Simulation summary

1. moissanite-6H (silicon carbide), under biaxial strain of +4.5% in the (0001) plane: WC hole mass (harmonic mean over directions) 0.515 m_e; vs lab value: unstrained SiC (6H, P63mc): hole mass 1 m_e
2. bismuth iron aluminum oxide (Bi2FeAlO6) [No. 146], under biaxial strain of +1.6% in the (11-20) plane: MACE-MPA-0 (machine-learned potential) energy relative to the unstrained cell 3.413 meV/atom, mean in-plane stress, positive in tension 2.671 GPa
3. Zn4Te3Se [No. 221]: SevenNet-0 (machine-learned potential) longitudinal speed of sound in a polycrystal 3.517 km/s, transverse speed of sound in a polycrystal 1.765 km/s, elastic Debye temperature 207.9 K
4. cubic perovskite cesium lead fluoride, pressure: 2 GPa: PET-MAD-S 1.6+D3(BJ) (machine-learned potential) volume 21.4 Å³ per atom; vs lab value: CsPbF3 (Pm-3m) at ambient pressure: volume 21.77 Å³/atom (diffraction)
5. molybdenum trioxide (MoO3), 2D form, under an in-plane biaxial strain of +2%: DFT (PBE) electron affinity 6.41 eV
6. RbBSe3 [No. 14], under biaxial strain of -0.8% in the (100) plane: PBE0@PBE calculated band gap 3.25 eV
7. Zr-Nb-Ni compound ZrNbNi2 [No. 6], under uniaxial strain of -3.6% in the [010] direction: DFT (r2SCAN) calculated band gap 0.00 eV
8. NaO3I [No. 198]: DFT (PBEsol) density 4.219 g/cm³, mean distance to the nearest neighbour 1.949 Å, lattice constant a 6.779 Å, mean distance from the I site to its 3 nearest neighbours 1.833 Å; vs lab value: NaO3I (Pnma): density 4.3 g/cm³
9. tin carbide (SnC7) [No. 215]: DFT (LDA) formation energy 1.30 eV per atom
10. Mn-Fe-Co compound Mn2FeCo [No. 123], under uniaxial strain of -2% in the [001] direction: DFT (PBEsol) lattice constant a 2.808 Å, lattice constant c 5.481 Å, density 8.632 g/cm³, mean distance to the nearest neighbour 2.408 Å, shortest distance from Fe to its first shell of neighbours 2.402 Å, longest distance from Fe to its first shell of neighbours 2.402 Å
11. potassium tantalum niobium oxide (K3TaNb2O9) [No. 8], under biaxial strain of -2% in the (100) plane: DFT (PBEsol) longest distance from O to its first shell of neighbours 2.117 Å, strain normal to the (100) plane 1.562 %
12. hexagonal gadolinium oxide [No. 164], +2% biaxial (0001) strain at constant perpendicular cell length: hybrid DFT (HSE06) (remark: doubtful: the k-points may have missed a band edge, or a crossing of bands) calculated band gap 5.52 eV; vs lab value: unstrained Gd2O3 (bixbyite, Ia-3): band gap 5.3 eV
13. iron palladium (FePd) [No. 166], without spin polarization: DFT (PBE) volume 13.0 Å³ per atom
14. GeSi2N4 [No. 6], +2% biaxial (001) strain at constant perpendicular cell length: DFT (PBE) electron effective mass 0.37 electron masses
15. Mg3SSeTe [No. 156]: SevenNet-0 (machine-learned potential) elastic constant C44 14.60 GPa, Poisson's ratio (Hill average) 0.320, longitudinal speed of sound in a polycrystal 4.652 km/s, transverse speed of sound in a polycrystal 2.396 km/s, elastic Debye temperature 263.4 K
16. Zn4S3Te [Cm], at 6 GPa: GLLB-SC calculated band gap 1.86 eV
17. Ga3B2P5 [No. 160]: DFT (PBE) formation energy -0.17 eV per atom
18. Ni-Ag-Sn compound Ni3Ag3Sn2 [No. 38]: MACE-MPA-0 (machine-learned potential) shear modulus (Hill average) 27.31 GPa, Young's modulus (Hill average) 75.00 GPa
19. CaCdSi2O6 [No. 15]: PBE0@PBE calculated band gap 6.24 eV
20. titanium molybdenum nitride (TiMoN2) [No. 187]: DFT (r2SCAN) density of states within about 0.2 eV of the Fermi level 0.555 states/eV per atom, mean Fermi velocity 2.434 10⁵ m/s
21. lithium lanthanum niobium nitride (Li4LaNbN4) [No. 10]: PET-OMat-S (machine-learned potential) (remark: without LO-TO splitting) highest zone-center phonon 632 cm⁻¹
22. cadmium magnesium sulfide (Cd3Mg5S8) [No. 156]: DFT (PBE) hole mass (harmonic mean over directions) 0.606 m_e
23. tin germanide (SnGe) [No. 186]: GFN1-xTB (tight binding) volume 28.3 Å³ per atom
24. strontium hafnium tin oxide (Sr2HfSnO6) [No. 87], under uniaxial strain of -1% in the [110] direction: DFT (PBE) energy relative to the unstrained cell 1.140 meV/atom, uniaxial stress, positive in tension -2.356 GPa
25. KBiHf2O6 [Pmm2], -1.5% uniaxial strain along [100]: PET-OMat-S (machine-learned potential) volume 14.2 Å³ per atom
26. calcium strontium titanium oxide (CaSrTi2O6) [No. 25]: DFT (PBE) lattice constant a 3.882 Å, lattice constant b 7.761 Å, lattice constant c 4.072 Å, density 4.324 g/cm³, mean distance to the nearest neighbour 2.015 Å, shortest distance from Ca to its first shell of neighbours 2.427 Å
27. hafnium vanadium silicide (HfVSi2) [No. 65], fixed TiVSi2 cell: DFT (PBE) mean distance to the nearest neighbour 2.492 Å, mean distance from the Hf site to its 12 nearest neighbours 2.787 Å
28. Ge4STe3 [No. 6], under biaxial strain of +4.5% in the (010) plane: rev-vdW-DF2 (remark: doubtful: the gap is so narrow that the bands may be inverted) hole mass (harmonic mean over directions) 0.186 m_e
29. RbGeBr2I [P4/mmm], at 8 GPa: DFT (r2SCAN) volume 28.9 Å³ per atom
30. Al2SbAs [P-4m2]: DFT (PBE) bulk modulus 57 GPa
31. barium aluminum silicide (Ba3Al2Si2) [No. 71], under biaxial strain of -1.5% in the (100) plane: PET-OMAD-S (machine-learned potential) energy relative to the unstrained cell 3.290 meV/atom, mean in-plane stress, positive in tension -1.155 GPa
32. nickel oxide (NiO), 2D form: DFT (PBE) lattice constant a 2.713 Å, mean distance to the nearest neighbour 1.918 Å, height between the outermost atoms 0.000 Å, shortest distance from O to its first shell of neighbours 1.918 Å, longest distance from O to its first shell of neighbours 1.918 Å